Simulation summary

## Co2Ni2SiGe3 (Pm)
PET-OMat-S (machine-learned potential) results
shear modulus (Hill average): 64.19 GPa
Young's modulus (Hill average): 169.0 GPa

## LaLuO3 (lanthanum lutetium oxide) (P3m1)
SCAN results
remark: doubtful
hole mass (harmonic mean over directions): 1.244 m_e

## F2 Li1 Mn2 N2 (Cm), biaxially strained by -0.5% in the (001) plane
PBE results
remark: not the ground state
net magnetic moment: 1.0 μB per atom

## ordered Mg0.5Zn0.5O (R-3m), biaxially strained by -0.75% in the (0001) plane
rigid-ion Morse (force field) results
remark: without LO-TO splitting
highest zone-center phonon frequency: 714 cm⁻¹

## antiperovskite Mn3ZnC (Pm-3m), magnetic moments reversed on every other (111) plane
AM05 results
net magnetic moment: 0.0 μB per atom
measured: Mn3ZnC (cubic perovskite, Pm-3m): saturation moment per atom 0.942 μB (ferromagnetic cubic phase, extrapolated from 231 K)

## zinc-blende indium arsenide (F-43m), biaxially strained by +0.75% in the (110) plane
PBE results
remark: without LO-TO splitting
highest zone-center phonon frequency: 199 cm⁻¹
measured: unstrained InAs (zinc blende, F-43m): highest zone-centre phonon 218.7 cm⁻¹ (300 K, micro-Raman backscattering)

## Sn3N4 (tin nitride) (I-43d)
PBE results
remark: doubtful: it includes the strain energy of another functional's geometry
formation energy: 0.4 eV per atom

## Al1 Ga1 In1 P3 (P3m1)
GW (G0W0 from PBE) results
theoretical band gap: 1.9 eV